Calculated properties

- rutile tin dioxide, started as Pnnm: MACE-MPA-0 (machine-learned potential) cell volume per atom 13 Å3/atom; vs experiment: volume = 11.91 Å³/atom (diffraction)
- lithium arsenide (#194), +1% uniaxial strain along [0001]: RPBE energy relative to the unstrained structure 0.425 meV per atom, uniaxial tensile stress (negative in compression) 0.754 GPa
- La4P3Te (Pm-3m): PBEsol average DOS within approximately ±0.4 eV of the Fermi level 0.256 states/eV per atom, shear modulus (VRH average) 42.86 GPa, Hill-averaged Young's modulus 108.1 GPa, maximum zone-centre phonon frequency ω_max of the modelled cell 212.5 cm⁻¹, mixing energy relative to LaTe and LaP in the Fm3̄m structure 28.21 meV per atom, ν (Hill average) 0.261
- γ-CuTi-type TiAg: vdW-DF-C09 average DOS within approximately ±0.2 eV of the Fermi level 0.469 states/eV per atom
- C15 ZrZn2 (Fd-3m), -3% uniaxial strain along [001]: r²SCAN average DOS within approximately ±0.2 eV of the Fermi level 1.180 states/eV per atom, energy relative to the unstrained structure 7.256 meV per atom, uniaxial tensile stress (negative in compression) -4.714 GPa
- CuPt-ordered In₀.₅Ga₀.₅P (#160): PBEsol lattice parameter a 3.997 Å, c-axis lattice parameter 19.67 Å, density ρ 4.513 g/cm3, ⟨dNN⟩ 2.402 Å
- C (Fd-3m), +0.8% biaxial strain in the (001) plane: PBEsol density ρ 3.498 g/cm3, ⟨dNN⟩ 1.547 Å, shortest C nearest-neighbour distance 1.547 Å, longest C bond length in the first coordination shell 1.547 Å, out-of-plane strain normal to (001) -0.211 %; vs experiment: unstrained C (diamond, Fd-3m): density = 3.52 g/cm³ (300 K)
- ilmenite cadmium metastannate: PBEsol elastic stiffness c33 171.4 GPa, elastic stiffness c44 31.37 GPa, ν (Hill average) 0.358, aggregate compressional wave velocity VP 5.373 km s⁻¹, transverse sound velocity vt of the polycrystalline aggregate 2.529 km s⁻¹, ΘD (elastic) 359.8 K; vs experiment: CdSnO3 (perovskite structure, Pnma): longitudinal speed of sound = 6.33 km/s (polycrystal), transverse speed of sound = 3.38 km/s (polycrystal)
- strontium lead fluoride (SrPbF₄) (#123): PET-OMAD-S (machine-learned potential) bulk modulus K 74 GPa
- boron nitride (#187), -3% biaxial strain in the (0001) plane, other dimensions held: GW (G0W0 from PBE) theoretical minimum direct band gap 6.458 eV; vs experiment: BN (hexagonal (h-BN), P63/mmc): smallest direct gap = 6.45 eV (film, doped, 300 K, photocurrent excitation spectroscopy)
- wurtzite AlN (P63mc): PBEsol transverse sound velocity vt of the polycrystalline aggregate 6.077 km s⁻¹, ΘD (elastic) 918.9 K; vs experiment: transverse speed of sound = 6.396 km/s (single crystal, average of measured single-crystal elastic constants), Debye temperature = 950 K (wurtzite, 0 K, calorimetric)
- B2 ScRu (Pm-3m): PBEsol ν (Hill average) 0.335, aggregate compressional wave velocity VP 5.542 km s⁻¹, transverse sound velocity vt of the polycrystalline aggregate 2.761 km s⁻¹, ΘD (elastic) 366.7 K